Task: estimate the HSE06+D3(BJ) result for a nanosheet of monoclinic Sn3Pt2S10 (C2/m, monoclinic) (2L).
Answer: calculated band gap 2.34 eV

Q: What does HSE06 give for the (110) face of tetragonal Rh2NiAl3 (P4/mmm, tetragonal) (4.2 Å slab)?
A: The calculated band gap is 0.00 eV.

Q: What does HSE12 give for the (110) face of tetragonal MgHgSe2 (I-42d, tetragonal) (4.2 Å slab)?
A: The calculated band gap is 3.11 eV.

In the lab, bulk CuGe2P3 (phase not stated) shows a band gap of 0.9 eV (298 K).
Q: What does HSE06 give for the (100) surface of CuGe2P3 (Imm2) (7.6 Å film)?
A: The calculated band gap is 0.41 eV.

Task: estimate the HSE06 result for hexagonal NbVIr6 (P-6m2, hexagonal).
Answer: calculated band gap 0.00 eV

Q: What does PBEsol give for a (111) surface slab of Y6Al2C (ca. 11 Å thick, in the ordered crystal's own setting, outermost Al sites occupied by Ga)?
A: The calculated band gap is 0.00 eV.

Task: estimate the HSE06 result for a (100) surface slab of CrP2 (with a thickness of about 7 Å).
Answer: calculated band gap 0.00 eV

Measurements on TaV2 (Fd-3m) find a band gap of 0 eV (C-15, a metal, no gap).
Task: estimate the PBEsol+DMFT result for C15 TaV2 (Fd-3m).
Answer: calculated band gap 0.00 eV

Q: What does HSE06 give for the (10-10) surface of Rh2NiZn3 (P-3m1) (3.6 Å film)?
A: The calculated band gap is 0.00 eV.

Q: What does r²SCAN give for triclinic RbSbF3Br (P-1, triclinic)?
A: The calculated band gap is 4.19 eV.

Experiment gives Ca2CuO2Cl2 (I4/mmm) a band gap of 2.0 eV (single crystal, 77 K, scanning tunnelling spectroscopy).
Task: estimate the HSE06 result for tetragonal Ca2CuO2Cl2 (I4/mmm, tetragonal).
Answer: calculated band gap 0.00 eV

Q: What does GW (G0W0 from r²SCAN) give for a nanosheet of trigonal Pd3V2S8 (P-3m1, trigonal) (2L)?
A: The calculated band gap is 2.89 eV.

Q: What does HSE12s give for Rb3NaAu2BiSb (Pm)?
A: The calculated band gap is 1.16 eV.

Task: estimate the HSE06 result for PdAu2Cu2Zn2 (C2/m).
Answer: calculated band gap 0.00 eV

Task: estimate the HSE06 result for the (100) face of orthorhombic NaSr3Sb2H (Immm, orthorhombic) (4.7 Å slab).
Answer: calculated band gap 1.34 eV

Q: What does BLYP give for the (11-20) face of rhombohedral GeSi6C (R3m, rhombohedral) (7.4 Å slab)?
A: The calculated band gap is 0.00 eV.

Task: estimate the HSE06 result for the (100) surface of W2NiP3 (C2/m) (6.1 Å film).
Answer: calculated band gap 0.00 eV

Q: What does M05-2X give for tetragonal Cs2AlHF4 (P4/mmm, tetragonal)?
A: The calculated band gap is 7.92 eV.

Q: What does HSE06 give for the (11-20) face of rhombohedral Cs2K2CdP2 (R-3m, rhombohedral) (11.5 Å slab)?
A: The calculated band gap is 1.03 eV.

Task: estimate the HSE06 result for monoclinic Ba2Zn2Se3S (Pm, monoclinic).
Answer: calculated band gap 2.98 eV

Q: What does HISS+SOC give for the (110) face of cubic Rb3Bi (Fm-3m, cubic) (6.3 Å slab) (remark: doubtful: the gap is so narrow that the bands may be crossed or inverted)?
A: The calculated band gap is 0.04 eV.

Task: estimate the HISS result for the (110) face of tetragonal CrCu8 (I4/mmm, tetragonal) (10.8 Å slab).
Answer: calculated band gap 0.00 eV

Q: What does r²SCAN+rVV10 give for the (010) face of orthorhombic Mn2GeO4 (Pbam, orthorhombic) (9.3 Å slab) (remark: not the ground state)?
A: The calculated band gap is 0.54 eV.

Q: What does evGW0@r²SCAN give for orthorhombic Rb4Al3In3 (Imm2, orthorhombic)?
A: The calculated band gap is 0.41 eV.